| compound | symmetry | system | measured | method | remark | result |
|---|---|---|---|---|---|---|
| Hg5MgS6 | R32 | constrained to the MgHg5Se6 lattice | - | HSE06 | - | computed smallest direct gap 0.647 eV |
| Pb3O4 | Pbam | +1% biaxial strain in the (001) plane, other dimensions held | - | HSE12s | - | computed smallest direct gap 2.747 eV; hole mass (harmonic mean over directions) 0.712 m_e |
| GaInNa2Te4 | I-42m | - | - | PBEsol | - | computed smallest direct gap 0.560 eV |
| C13H10N4O5 | C2 | P = 1 GPa | - | HISS | - | computed smallest direct gap 3.217 eV |
| PtPbO4 | P2/m | constrained to the SnPtO4 lattice | - | HSE06 | - | computed smallest direct gap 2.176 eV |
| C12H12CrO6 | R3 | - | - | rVV10 | - | computed smallest direct gap 3.117 eV |
| Si2CGe | Pmc2_1 | -1.5% biaxial (100) strain at constant perpendicular cell length | - | GFN1-xTB (tight binding) | doubtful: the gap is so narrow that the bands may be crossed or inverted | computed smallest direct gap 0.175 eV |
| CH5NS2 | Pc | P = 4 GPa | - | BEEF-vdW | - | computed smallest direct gap 1.439 eV |
| CsMg4SbAs2 | P4/mmm | - | - | CAM-B3LYP | - | computed smallest direct gap 4.223 eV |
| AgAlZrTe4 | I-4 | - | - | HSE06 | - | computed smallest direct gap 1.949 eV |
| beta-Ga2O3 | C2/m | - | smallest direct gap = 4.9 eV (β, ARPES) | r2SCAN | - | computed smallest direct gap 2.955 eV |
| GaInSc2O6 | R3 | +1.5% [11-20] uniaxial strain | - | AM05 | - | computed smallest direct gap 3.198 eV |
| K4Au2PBi | Amm2 | -1% [100] uniaxial strain | - | DD-r²SCANH | - | computed smallest direct gap 1.876 eV |
| delafossite CuInO2 | R-3m | +3% shear strain between [1-100] and [11-20] | - | HSE06 | - | computed smallest direct gap 2.630 eV; energy relative to the unstrained cell 2.187 meV/atom; shear stress 1.704 GPa |
| YI3O9 | P2_1/c | - | - | PBEsol+SOC | - | computed smallest direct gap 3.017 eV |
| Sn4H8N2S2 | C2/c | -2% biaxial strain parallel to (001) | - | r²SCAN+rVV10 | - | computed smallest direct gap 1.858 eV |
| Bi3Ca3As2PS3 | Cm | - | - | HSE06 | - | computed smallest direct gap 1.509 eV; hole mass (harmonic mean over directions) 0.443 m_e |
| In8As7Sb | P-4m2 | - | - | HISS+SOC | - | computed smallest direct gap 0.536 eV |
| wurtzite ZnTe | P6_3mc | - | ZnTe (P63mc): band gap = 2.3 eV (nanostructure, micro-photoluminescence of single nanowires at room temperature) | PBEsol+D3 | - | computed smallest direct gap 1.449 eV |
| ZnAl2O4 | I41/amd | on the lattice of ZnV2O4 | - | r2SCAN | - | computed smallest direct gap 4.139 eV |
| C2H8FN4O4P | Cc | uniaxial ε_[001] = -1.5%, ε_⊥ = 0 | - | DD-RSH-CAM | - | computed smallest direct gap 9.626 eV |
| HfSn2S4Se2 | Cm | - | - | rev-vdW-DF2 | - | computed smallest direct gap 0.644 eV |
| alpha-CF4 | - | P = 1 GPa | - | HSE06+D3 | doubtful: the pseudopotential, basis or grid may have caused an error | computed smallest direct gap 12.17 eV |
| TaKN2 | Fd-3m | - | TaKN2 (Pbca): band gap = 2.5 eV (powder, diffuse reflectance) | HSE06 | - | computed smallest direct gap 2.367 eV; median energy of the optical transitions 5.699 eV |
| Al3Ga5Se7S | P3m1 | P = 2 GPa | - | DSH | - | computed smallest direct gap 2.204 eV |
| C10H4Br2N4S4 | P21/c | at 4 GPa | - | HSE06+D3(BJ) | - | computed smallest direct gap 1.890 eV |
| Mg2Cd5Se2Te5 | R3m | - | - | r²SCAN+rVV10 | - | computed smallest direct gap 0.881 eV |
| Rb2KCs3O6 | Imm2 | -1.2% biaxial strain parallel to (001) | - | vdW-DF-C09 | - | computed smallest direct gap 1.791 eV |
| Mg2AgO6I | R3 | - | - | HSE06 | - | computed smallest direct gap 2.397 eV; median energy of the optical transitions 11.38 eV |
| Ge2SeTe | Pmn2_1 | - | - | GLLB-SC | - | computed smallest direct gap 1.025 eV |
| TaLa3S7 | Cmcm | +1% biaxial strain parallel to (001) | - | PBEsol | - | computed smallest direct gap 0.872 eV |
| Ba2TlSbO6 | Fm-3m | -4.5% biaxial strain in the (001) plane, other dimensions held | - | r2SCAN | - | computed smallest direct gap 0.991 eV |